DFT results

crystal & symmetry & measured & theory & remark & result \\
\hline
barium mercury selenide BaHgSe$_{2}$ & Pmc2$_{1}$, no. 26 & - & revPBE & - & formation enthalpy -1.10 eV atom⁻¹ \\
CeMoO$_{4}$Cl & Pc, no. 7 & - & DFT-HSE06 & in its own antiferromagnetic order & net spin moment 0.00 Bohr magnetons per atom \\
zinc-blende BP & F-43m, no. 216 & a = 4.538 Å (zinc blende, single crystal, 100 K, single-crystal XRD) & B3LYP & - & lattice parameter along the a axis 4.562 Å \\
BIBO (BiB$_{3}$O$_{6}$) & - & - & HSEsol & - & formation enthalpy -2.27 eV atom⁻¹ \\
scheelite-type BaWO$_{4}$ & I4$_{1}$/a, no. 88 & - & HSEsol & - & theoretical smallest direct gap 6.45 eV \\
8H hexagonal perovskite LiBa$_{4}$Ta$_{3}$O$_{12}$ & - & - & revPBE+D3 & - & electronic part of the relative permittivity (ε$_{el}$) 4.65 \\
NaYbP2S6 & P-1 & - & optB88-vdW & - & lattice parameter along the a axis 6.895 Å; b-axis length 7.109 Å; lattice parameter c 9.136 Å; angle between the b and c axes 87.58 degrees; lattice angle β 87.22 degrees; unit-cell parameter γ 88.82 degrees \\
aluminum iodide AlI$_{3}$ & P2$_{1}$/c, no. 14 & formation enthalpy = -313.8 kJ/mol (298 K) & r²SCAN+rVV10 & - & formation enthalpy -0.74 eV atom⁻¹ \\
double perovskite Ca$_{3}$WO$_{6}$ & - & - & MS2 & - & theoretical smallest direct gap 3.70 eV \\
CsCl-type LaAg & Pm-3m & C11 = 60.3 GPa (270 K, elastic constant measurement), C12 = 43.2 GPa (270 K, elastic constant measurement) & PBE0 & - & shear modulus of a randomly oriented polycrystal 24.2 GPa; orientation-averaged Young's modulus 63.2 GPa; Poisson's ratio of a randomly oriented polycrystal 0.304; elastic stiffness constant C$_{11}$ 84.5 GPa; elastic stiffness constant C$_{12}$ 38.2 GPa; elastic stiffness constant C$_{13}$ 38.2 GPa \\
neodymium zirconium oxide Nd$_{2}$Zr$_{2}$O$_{7}$ & Fd-3m, no. 227 & - & vdW-DF2 & without LO-TO splitting & top zone-centre optical mode 709 cm⁻¹ \\
hcp Re & - & volume = 14.71 Å³/atom (diffraction) & r²SCAN+D3 & - & volume 14.6 Å³/atom \\
SrB$_{4}$O$_{7}$ & Pmn2$_{1}$, no. 31 & formation enthalpy = -3332.6 kJ/mol (orthorhombic, 298 K) & r²SCAN+D3 & - & formation enthalpy -2.86 eV atom⁻¹ \\
NaIn(TeO$_{3}$)$_{2}$ & Pbca, no. 61 & - & DFT-r2SCAN & - & cohesive energy per atom 3.96 eV atom⁻¹ \\
B1 LaN & - & volume = 18.50 Å³/atom (diffraction) & r²SCAN0 & - & volume 18.5 Å³/atom \\
B1 RbCl & - & C44 = 4.7 GPa (295 K) & rVV10 & - & elastic stiffness constant C$_{33}$ 47.8 GPa; elastic stiffness constant C$_{44}$ 4.4 GPa; elastic stiffness constant C$_{66}$ 4.4 GPa \\